DFT results

compound & symmetry & case & lab value & functional & result \\
\hline
glaserite-type Tl2MoO4 & - & - & volume 19.68 Å³/atom (350 K, diffraction) & DFT (r2SCAN) & average volume per atom 20 A^3/atom \\
triclinic CrSn4O11 & P-1, No. 2 & - & - & r²SCAN+rVV10 & modulus of rigidity (G) 41 GPa; Young's modulus (Y) 102 GPa \\
orthorhombic Ge2TeSe & Pmc2_1, No. 26 & - & - & optB86b-vdW & magnetic moment 0.0 μ_B/atom \\
monoclinic TiNiPt3Zn3 & Pm, No. 6 & - & - & DFT (r2SCAN) & modulus of rigidity (G) 65 GPa; Young's modulus (Y) 175 GPa \\
CuPN2 & I-42d & - & - & the study of doping limits (r²SCAN, against HSE06's band edges) & p-type doping limit relative to the valence band maximum -1.37 eV; n-type Fermi-level pinning position below the conduction band edge 2.32 eV \\
tetragonal Y3Ir4Tl2 & I4/mmm, No. 139 & - & - & DFT (r2SCAN) & E_f -0.4 eV/atom \\
Hg2Ta2O7 & Fd-3m & gap: HSE06, wavelength: 589, thickness: 500 & - & r²SCAN with independent particles and HSE06's gap, at long wavelengths & independent-particle refractive index in the long-wavelength limit 2.32; static birefringence Δn (IPA) 0.000 \\
Pr3Si2 & R-3 & (0001) surface & - & DFT (PBEsol) & E_vac − EF 2.7 eV \\
tetragonal Fe2AlB2 & P4/mbm, No. 127 & - & Fe2AlB2 (Cmmm): shear modulus 107.7 GPa (298 K, mechanical resonance), Young's modulus 264.5 GPa (298 K, mechanical resonance) & DFT (r2SCAN) & modulus of rigidity (G) 168 GPa; Young's modulus (Y) 413 GPa \\
PbCd2HfO6 & R3 & - & - & DFT (r2SCAN) & magnetic moment 0.0 μ_B/atom \\
trigonal Rb2TlPt3Ir3B7N7Te12 & P3, No. 143 & - & - & r²SCAN+rVV10 & interlayer sliding barrier 0.45 meV Å⁻² \\
monoclinic Na2Ti2O5 & C2/m, No. 12 & - & - & hybrid DFT (HSE06) & magnetic moment 0.0 μ_B/atom \\